Computed values

Compound  Symmetry  System  Theory  Remark  Result  expt.
calcium nitride  No. 12  -  HSE12s  -  calculated Eg (direct) 2.494 eV  Ca3N2 (α, anti-bixbyite, Ia-3): band gap = 1.55 eV
silver tellurite  No. 14  -  HSE12s  -  calculated Eg (direct) 3.542 eV  -
Cd2HgS3(010)  No. 36  slab thickness = 7.2 Å  PBEsol  -  calculated Eg (direct) 1.249 eV  -
TlGeSbBr6  P312  (11-20) surface, 10.7 Å film  HISS  doubtful: the cells may differ in a second way, such as a distortion that only some of them made, so their differences needn't come from the stated change  calculated Eg (direct) 3.350 eV  -
Bi3SbS6  -  (110)-oriented film, thickness: approx. 8 Å, indexing: ordered cell  PBEsol+D3(BJ)  -  calculated Eg (direct) 0.771 eV  -
Tl2SeCl2Br4  No. 87  -  PBEsol  -  calculated Eg (direct) 2.018 eV  -
magnesium orthogermanate  No. 70  -  HSE06  -  calculated Eg (direct) 5.054 eV  Mg2GeO4 (spinel, Fd-3m): optical gap = 5.1 eV (film, spectroscopic ellipsometry)
BeZnSn2As4(100)  No. 82  slab thickness = 8.6 Å  HSE06  -  calculated Eg (direct) 1.291 eV  -
Hf3TiS3Se5  No. 6  nanosheet, 2 monolayers  HSE06+D3(BJ)  -  calculated Eg (direct) 0.962 eV; harmonic mean of the directional hole effective masses 0.193 mₑ  -
InGa2Al2Sb5  Cm  (010) surface, 8.8 Å film  HSE06  -  calculated Eg (direct) 1.418 eV  -
Cs2KIrH6(110)  No. 225  slab thickness = 6.2 Å  PBEsol  -  calculated Eg (direct) 1.778 eV  -
RaFAt  No. 129  -  PBEsol  -  calculated Eg (direct) 3.038 eV  -
TlHfS2F(010)  No. 11  slab thickness = 7.3 Å  HSE12  -  calculated Eg (direct) 3.674 eV  -
zinc oxide(100)  No. 62  slab thickness = 19.8 Å  r2SCAN-L  -  calculated Eg (direct) 1.032 eV  bulk ZnO (P63mc): band gap = 3.44 eV
K3VO4  I-42m  (100) surface, 13.9 Å film  r2SCAN  -  calculated Eg (direct) 3.577 eV  -
InScO3(11-20)  No. 160  slab thickness = 3.4 Å  LDA  -  calculated Eg (direct) 2.089 eV  -
BaB6  Pm-3m  -  HSE06  -  calculated Eg (direct) 0.393 eV  -
Cs2SnZn2Te4(010)  No. 12  slab thickness = 9.0 Å  N12-SX  -  calculated Eg (direct) 1.741 eV  -
BaAu2GeTe4(010)  No. 23  slab thickness = 4.0 Å  PBEsol+D3(BJ)  -  calculated Eg (direct) 1.647 eV  -
Mg2HgZnS4  No. 156  -  HSEsol  -  calculated Eg (direct) 2.031 eV  -
Sr2CdTeO6(010)  No. 12  slab thickness = 11.5 Å  HSE06  -  calculated Eg (direct) 2.956 eV  bulk Sr2CdTeO6 (P21/c): band gap = 3.8 eV (powder, diffuse reflectance)
Rb2NaIrBr6  P-3m1  (11-20) surface, 11.0 Å film  HSE06  -  calculated Eg (direct) 2.991 eV  -
CsGaBiH  P3m1  (11-20) surface, 11.3 Å film  HISS  -  calculated Eg (direct) 1.841 eV  -
YSO(110)  No. 64  slab thickness = 7.7 Å  LDA  -  calculated Eg (direct) 2.023 eV  -